Calculated properties

Q: What does DFT-r2SCAN give for VB2 (R-3m) (remark: without LO-TO splitting)?
A: The top zone-centre optical mode is 989 1/cm.

Task: estimate the DFT-r2SCAN result for alpha-CuGaO$_{2}$ (uniaxially strained by -0.8% along [0001]) (remark: without LO-TO splitting).
Answer: top zone-centre optical mode 738 1/cm
Experiment gives unstrained CuGaO2 (rhombohedral delafossite, R-3m) a highest zone-centre phonon of 729 cm⁻¹ (Raman spectroscopy).

Task: estimate the MACE-MPA-0 (machine-learned potential) result for hexagonal HgInSe (P$\bar{6}$m2) (remark: without LO-TO splitting).
Answer: top zone-centre optical mode 204 1/cm

Q: What does PET-OMat-S (machine-learned potential) give for trigonal Nb$_{2}$TiSiC$_{4}$ (P3m1) (+3% [1$\bar{1}$00]/[0001] shear strain) (remark: without LO-TO splitting)?
A: The top zone-centre optical mode is 696 1/cm.

Q: What does DFT-PBEsol give for tetragonal Nb$_{2}$Ge (P4/nmm) (remark: without LO-TO splitting)?
A: The top zone-centre optical mode is 320 1/cm.

Q: What does DFT-r2SCAN give for orthorhombic V$_{2}$MoO$_{8}$ (Cmm2) (-1% biaxial strain parallel to (001)) (remark: without LO-TO splitting)?
A: The top zone-centre optical mode is 1026 1/cm.

Task: estimate the HSEsol result for BaPt3Ag2 (P6/mmm) (remark: without LO-TO splitting).
Answer: top zone-centre optical mode 214 1/cm

Task: estimate the HSE06+D3(BJ) result for AsF4 (P1) (at 3 GPa) (remark: without LO-TO splitting).
Answer: top zone-centre optical mode 785 1/cm

Task: estimate the DFT-r2SCAN result for CuNbO3 (C2/m) (+0.8% biaxial strain in the (001) plane) (remark: without LO-TO splitting).
Answer: top zone-centre optical mode 885 1/cm

Q: What does DFT-PBEsol give for TaNiGa (F-43m) (+2% biaxial strain in the (001) plane, other dimensions held) (remark: without LO-TO splitting)?
A: The top zone-centre optical mode is 257 1/cm.

Q: What does DFT-r2SCAN give for LaAuSn (P63mc) (+1% biaxial strain in the (0001) plane) (remark: without LO-TO splitting)?
A: The top zone-centre optical mode is 147 1/cm.

Task: estimate the PET-MAD-S 1.6 (machine-learned potential) result for tetragonal YAu$_{2}$Si$_{2}$ (I4/mmm) (+2.25% [110]/[001] shear strain) (remark: without LO-TO splitting).
Answer: top zone-centre optical mode 490 1/cm